Simulation summary

Calculations on pyrite-type PbO2 (space group Pa-3) (+1% biaxial strain in the (001) plane) with r2SCAN yield a mean atomic volume of 13.1 Å3/atom. In experiments on unstrained PbO2 (P42/mnm), the volume is 13.87 Å³/atom (diffraction).
Calculations on the francium sodium lithium sulfide Fr₂NaLiS₂ (space group P-4m2) with PET-MAD-S 1.6 (machine-learned potential) yield a mean atomic volume of 30.0 Å3/atom.